Calculated properties

Crystal	Space group	Case	Theory	Result	experimental value
(1-10) MoO6Sb2 surface	P-1	-	r2SCAN meta-GGA	ionization energy 6.52 eV	-
Mg2OSe	I-42d	-	HSE06 hybrid DFT	calculated energy gap 2.72 eV	-
Pd2Si	I4/mmm	(101) surface	r2SCAN meta-GGA	work function φ 4.41 eV	Pd2Si (P-62m): work function 5.1 eV
(102) AuInMg2Te4 surface	I-42m	-	r2SCAN+rVV10	surface energy 0.39 J/m2	-
L11 CuPt	R-3m	-	r2SCAN meta-GGA	crystallographic density D_x 15.77 g cm⁻³; energy above the lowest-energy combination of other phases -24 meV/atom; E_coh per atom 4.97 eV/atom; DOS at E_F 0.38 per eV per atom	CuPt (hongshiite, R-3m): density 15.63 g/cm³
CaGa2	P63/mmc	-	GGA-PBEsol	formation energy per atom -0.56 eV/atom	formation enthalpy -116 kJ/mol (give or take 0.05, at 298 K, by liquid-gallium solution calorimetry)
C3Ti2V2	C2/m	Se as a dilute alloying solute	GGA-PBEsol	heat of solution of selenium on the carbon sublattice 1.38 eV; enthalpy of solution of Se substituting for C at the solubility limit 3.60 eV; volume change per Se atom substituting for C 13.5 Å^3	-
CaNb8O28Sn7	C2	-	r2SCANh	volume per atom 14.1 Å^3/atom	-
ScSeS	P-1	-	HSE06 hybrid DFT	calculated direct gap E_g^dir 1.99 eV	-
AlCdSbTe	R3m	-	r2SCAN+rVV10	volume per atom 32.5 Å^3/atom	-
CuGe2As3	Cc	-	r2SCAN+rVV10	shear modulus 43 GPa; Young's modulus (Y) 108 GPa	-
Li2MgGeTe4	I-42m	-	HSE06 hybrid DFT	calculated direct gap E_g^dir 1.81 eV; calculated band gap in the presence of spin-orbit coupling 1.40 eV	-